Simulation summary

crystal  symmetry  case  experimental value  functional  remark  result
Ti₂InB₂  P6̄m2, no. 187  -  -  DFT-r2SCAN  -  net magnetization 0.00 Bohr magnetons per atom
AcIrB  Cmce  -  -  DFT-PBE  -  transport spin polarisation Pt (negative for minority spin) 0.0 %
Nb2HTe4  R3m  -  -  DFT-r2SCAN  -  highest magnetic moment on any atom 0.66 Bohr magnetons; magnetisation μ0M 0.07 T; absolute spin polarisation at the Fermi level 3 %; E(lowest non-FM order) − E(FM) 0.0 meV per magnetic atom
fcc lanthanum trihydride  -  -  optical gap = 1.87 eV  DFT-r2SCAN  -  calculated smallest direct gap 0.29 eV
Mg2Pd4SnSi  P4/mmm  -  -  DFT-r2SCAN  -  smallest principal plasma frequency ħω_p 6.77 eV; solar absorptance of a flat surface 32 %; plasmonic figure of merit −ε′/ε″ at 800 nm 2.22; reflectance R at λ = 800 nm 85 %; light transmittance τv of a layer of thickness 10 nm under daylight illumination 66 %; polarization-dependent reflectance difference (800 nm) 20 points
LuSI  Pmmn, no. 59  -  LuSI (hexagonal): density = 5.7 g/cm³ (X-ray density)  r²SCAN+D4  -  calculated density 5.62 g/cm3
NaLiTe  P4/nmm, no. 129  carriers: electrons  -  a thermal average over PBEsol's bands (fitted to HSE06's, with spin-orbit coupling)  -  conduction-band conductivity mass m*σ based on HSE06 band energies 0.464 m₀
KTlF2  Fm-3m  -  -  DFT-HSE06  -  calculated smallest direct gap 6.02 eV
ScZrZn  I4mm, no. 107  -  -  DFT-r2SCAN  -  net magnetization 0.00 Bohr magnetons per atom
Cd₃MnSe₄  P3m1, no. 156  -  -  r²SCAN+rVV10  -  V/N 27.5 Å³/atom
Sn4AsSe3  R-3m  -  -  DFT-r2SCAN  -  V/N 26.2 Å³/atom
Tl3Se2  R-3m  -  -  DFT-r2SCAN  -  calculated density 8.50 g/cm3; decomposition energy (negative if stable) 26 meV/atom; E_coh 2.66 eV per atom; total DOS at the Fermi energy 0.38 per eV per atom
vanadia  P4/n, no. 85  -  V2O5 (Pmmn): electronic permittivity = 4  DFT-r2SCAN  -  high-frequency dielectric constant ε∞ 5.38; frequency of the lowest-lying optical mode 96 cm⁻¹; wavenumber of the highest vibrational mode at the Brillouin zone center with TO–LO splitting 1069 cm⁻¹; refractive index for light polarised along the slowest principal axis 2.48; max. principal BEC of V 8.08 e
NaLiTa₂O₆  P4₂/nmc, no. 137  -  -  DFT-r2SCAN  -  formation energy per atom -2.91 eV per atom
TiMo₂  P3̄m1, no. 164  -  -  DFT-r2SCAN  -  formation energy per atom -0.12 eV per atom
RaMo3Te3  P63/m  -  -  r²SCAN+rVV10  -  net magnetization 0.00 Bohr magnetons per atom
Fr2PoO3  P21/c  -  -  DFT-r2SCAN  -  formation energy per atom -1.38 eV per atom
CsCu₂Se₂  Pmm2, no. 25  wavelength: 633, thickness: 10  -  r²SCAN, from the optical spectrum  -  conduction-electron plasma energy 3.08 eV
SrLa4Ti4O15  P3c1  -  -  DFT-r2SCAN  without LO-TO splitting  maximum zone-center phonon frequency (no LO-TO splitting) 785 cm⁻¹
Cs₂AgScF₆  Fm3̄m, no. 225  -  -  DFT-HSE06  -  calculated smallest direct gap 5.97 eV
Mg₂In₂S₅  P3̄m1, no. 164  -  -  optB86b-vdW  -  calculated density 3.61 g/cm3; decomposition energy (negative if stable) 28 meV/atom
BaSbAsO6  P312  -  -  DFT-r2SCAN  -  formation energy per atom -1.97 eV per atom
LiSn₂P₂  R3̄m, no. 166  -  -  isotropic Eliashberg theory in PBEsol  -  isotropic Eliashberg Tc 1.5 K
KThPt₂Sb₂  P3̄m1, no. 164  -  -  DFT-r2SCAN  -  phonon contribution to the resistivity at T = 300 K along the best-conducting axis 30.60 uOhm cm; resistivity anisotropy ρ_max/ρ_min 83.59; phonon-limited resistivity at 77 K from the Ziman formula (r2SCAN) 9.69 uOhm cm; r2SCAN relative temperature coefficient of the electron-phonon resistivity, d(ln ρ)/dT, at 300 K 0.344 % per K; τ_Drude (300 K, r2SCAN) 10.5 fs; ħω_p (r²SCAN) 3.20 eV
Pd₃In  Pmma, no. 51  -  Pd3In (I4/mmm): formation enthalpy = -212.6 kJ/mol, or -0.5509 eV/atom (powder, 320 K, liquid-tin solution calorimetry)  DFT (LDA)  -  formation energy per atom -0.47 eV per atom
thallous fluoride  P4/nmm, no. 129  -  TlF (Pbcm): formation enthalpy = -312.5 kJ/mol, or -1.619 eV/atom (298 K)  r²SCAN+rVV10  -  formation energy per atom -1.89 eV per atom
lithium tetrafluoroaluminate  P3₁21, no. 152  -  -  r²SCAN+rVV10  -  εs 3.4
Ta₄PTe₄  Pmmn, no. 59  -  -  r²SCAN+rVV10  -  net magnetization 0.00 Bohr magnetons per atom
Zn(OH)Cl  Pmn2₁, no. 31  -  -  DFT-r2SCAN  -  net magnetization 0.00 Bohr magnetons per atom
ZrOsSi  Pnma, no. 62  -  -  DFT-r2SCAN  -  calculated density 10.58 g/cm3; decomposition energy (negative if stable) 5 meV/atom; E_coh 7.07 eV per atom; total DOS at the Fermi energy 0.13 per eV per atom
SrSeBr  P21/c  gap: HSE06, wavelength: 589, thickness: 500  -  r²SCAN with independent particles and HSE06's gap  -  IPA optical dielectric constant 5.27
K₄Li₃Be₃(BF₄)F₁₂  P3, no. 143  -  -  r²SCAN+rVV10  -  calculated density 2.34 g/cm3; decomposition energy (negative if stable) 29 meV/atom; E_coh 4.82 eV per atom